HSE06 gives NaRhS2(11-20) (space group P-3m1, trigonal) (5.4 Å film) a calculated lowest direct bandgap of 0.327 eV.
HSE06 predicts that PbF3(001) (space group Fm-3m, cubic) (4.5 Å film) has a calculated lowest direct bandgap of 5.182 eV.
HSE06 gives YCuS2 (space group P3m1) a calculated lowest direct bandgap of 3.165 eV.
HSE06 gives a (110)-cut slab of HgZnS2 (about 8 Å thick (on the ordered crystal's own axes)) a calculated lowest direct bandgap of 2.464 eV.
HSE06 predicts that Ga4P3Sb(100) (space group I-42m, tetragonal) (11.2 Å film) has a calculated lowest direct bandgap of 0.669 eV.
HSE12s gives SrTaF7(010) (space group P2_1/m, monoclinic) (14.4 Å film) a calculated lowest direct bandgap of 8.116 eV.
HSE06 predicts that ZrPd2O6 (space group P-31m, trigonal) has a calculated lowest direct bandgap of 2.945 eV.
MS2 gives a sheet of β-As2Te3 (space group R-3m) (3 layers) a calculated lowest direct bandgap of 0.522 eV. Experimentally, bulk As2Te3 (monoclinic, C2/m) has a band gap of 1.0 eV (0 K).
HSEsol predicts that the (100) surface of Rb2AgPS4 (space group P-1) (11.5 Å film) has a calculated lowest direct bandgap of 3.434 eV. Experiment gives bulk Rb2AgPS4 (P-1) a band gap of 2.6 eV (298 K, diffuse reflectance).
vdW-DF3-opt2 gives the (110) surface of SrPbSe2 (space group P4/mmm) (9.2 Å film) a calculated lowest direct bandgap of 0.976 eV.
HSE06 predicts that Pb3SeTe2(110) (space group P4/nmm, tetragonal) (9.6 Å film) has a calculated lowest direct bandgap of 1.144 eV.
HSE06 predicts that the (100) surface of In4AlN5 (space group I-4m2) (3.4 Å film) (remark: doubtful: the cells may differ in a second way, such as a distortion that only some of them made, so their differences needn't come from the stated change) has a calculated lowest direct bandgap of 1.932 eV.
HSE06 gives InAl4As3Sb2(100) (space group C2, monoclinic) (4.7 Å film) a calculated lowest direct bandgap of 0.577 eV.
r²SCAN predicts that the (11-20) surface of Mg2CdHgTe4 (space group P3m1) (6.9 Å film) has a calculated lowest direct bandgap of 2.178 eV.
HSE06 predicts that the (11-20) surface of potassium hexafluorophosphate (KPF6) (space group R-3, rhombohedral) (3.7 Å film) has a calculated lowest direct bandgap of 9.356 eV.
HISS gives the (001) surface of Bi2O2S (space group Pnnm) (5.7 Å film) a calculated lowest direct bandgap of 1.276 eV.
HSE06+D3 gives Sc2BiSbTe6 (space group Cm, monoclinic) a calculated lowest direct bandgap of 1.329 eV.
HSE06+D3 gives a sheet of In7GaSe8 (space group R3m) (2 layers) a calculated lowest direct bandgap of 1.854 eV.
HSE12s+SOC gives GaAl2P2Sb (space group Cm, monoclinic) a calculated lowest direct bandgap of 1.396 eV.
HSEsol predicts that GaAl4P4As(010) (space group Cm, monoclinic) (5.8 Å film) has a calculated lowest direct bandgap of 1.240 eV.
HSEsol gives Na4BaAs2(11-20) (space group R-3m, rhombohedral) (12.5 Å film) a calculated lowest direct bandgap of 0.894 eV.
HISS gives Cu2Bi2O2SSe (space group P4mm, tetragonal) a calculated lowest direct bandgap of 1.841 eV and a hole effective mass (harmonic mean over directions) of 0.593 m_0. As measured, BiCuOS0.5Se0.5 (alloy, P4/nmm) has a band gap of 0.89 eV (infrared diffuse reflectance).
LDA gives a sheet of orthorhombic Sb2Se3 (space group Pnma) (2 layers) a calculated lowest direct bandgap of 0.848 eV. When bulk Sb2Se3 (Pnma) is measured, the smallest direct gap is 1.22 eV.
rMS-RPBEl predicts that the (11-20) surface of silver gallium telluride (AgGaTe2) (space group R3m, rhombohedral) (11.1 Å film) has a calculated lowest direct bandgap of 0.317 eV. In experiments on bulk AgGaTe2 (I-42d), the band gap is 1.32 eV.
HSEsol predicts that a (001)-cut slab of sodium antimony disulfide (NaSbS2) (about 11 Å thick, with Tl for the outermost Na) has a calculated lowest direct bandgap of 0.645 eV.
HSE06 gives SrMg2CrN4(110) (space group Pmn2_1, orthorhombic) (8.8 Å film) a calculated lowest direct bandgap of 2.369 eV.
BEEF-vdW predicts that WMoS4 (space group Cmm2, orthorhombic) has a calculated lowest direct bandgap of 1.688 eV. Experimentally, WMoS4 (alloy, P63/mmc) has a smallest direct gap of 1.85 eV (photoluminescence).
HISS predicts that Pb5Se2Te3(100) (space group Immm, orthorhombic) (4.4 Å film) (remark: doubtful: the cells may differ in a second way, such as a distortion that only some of them made, so their differences needn't come from the stated change) has a calculated lowest direct bandgap of 1.780 eV.
HSE12s predicts that RbSr2TaO5(010) (space group Immm, orthorhombic) (12.5 Å film) has a calculated lowest direct bandgap of 3.234 eV.
BEEF-vdW gives Ba2SrIn2As4 (space group C2/m, monoclinic) a calculated lowest direct bandgap of 0.226 eV.
HISS predicts that Cd3STe2(11-20) (space group P3m1, trigonal) (8.9 Å film) has a calculated lowest direct bandgap of 2.519 eV.
HSE06 predicts that In3GaAlSb5(100) (space group Imm2, orthorhombic) (4.5 Å film) has a calculated lowest direct bandgap of 1.459 eV.